First-principles data

As measured, MnCO3 (R-3c) has an ordered moment of 5 μB (calcite, for Mn). At the rev-vdW-DF2 level, rhodochrosite (MnCO3) shows a local spin moment on Mn of 4.15 μB. At the RPBE level, Mn2ZnO4 (space group I4_1/amd, no. 141) shows a local spin moment on Mn of 3.15 μB. According to vdW-DF-cx, Mn2Al3Si3O14H3 (space group P2_1/m, no. 11) has a local spin moment on Mn of 4.15 μB. When Mn2SiO4 (Pnma) is measured, the ordered moment is 5 μB (orthorhombic, for Mn, 4.2 K). At the optB86b-vdW level, Mn2SiO4 (space group Pnma) shows a local spin moment on Mn of 4.12 μB. According to GGA-PBEsol, ZnMn2As2 (space group P-3m1, no. 164) has a local spin moment on Mn of 2.80 μB. When MnV2O4 (Fd-3m) is measured, the ordered moment is 4.2 μB (for Mn, roughly, at 5 K, by neutron diffraction, on a powder) and the ordered moment is 1.3 μB (for V, roughly, at 5 K, by neutron diffraction, on a powder). According to r2SCAN+U, MnV2O4 (space group Fd-3m) has a local spin moment on Mn of 4.02 μB and a local spin moment on V of 1.51 μB. Experimentally, MnLuO3 (P63cm) has an ordered moment of 3.3 μB (for Mn, 10 K, neutron powder diffraction). At the r2SCAN+D3 level, hexagonal MnLuO3 (space group P6_3cm, no. 185) shows a local spin moment on Mn of 3.16 μB. At the vdW-DF-cx level, SnIrMn (space group F-43m, no. 216) shows a local spin moment on Mn of 3.44 μB. Experimentally, BaMnF4 (Cmc21) has an ordered moment of 4.8 μB (for Mn, neutron diffraction). According to vdW-DF3-opt2, BaMnF4 (space group Cmc21) has a local spin moment on Mn of 4.07 μB. Measurements on MnYO3 (P63cm) find an ordered moment of 3 μB (hexagonal P6_3cm, for Mn, approximate value, below Neel temperature, neutron diffraction). According to BLYP, h-MnYO3 (space group P6_3cm, no. 185) has a local spin moment on Mn of 3.03 μB. According to GGA-PBE, MnCu6La4S10 (space group P-1, no. 2) has a local spin moment on Mn of 4.17 μB. When PdMn (P4/mmm) is measured, the ordered moment is 4.4 μB (for Mn, neutron diffraction). According to r2SCANh, PdMn (space group Pm-3m, no. 221) has a local spin moment on Mn of 4.31 μB.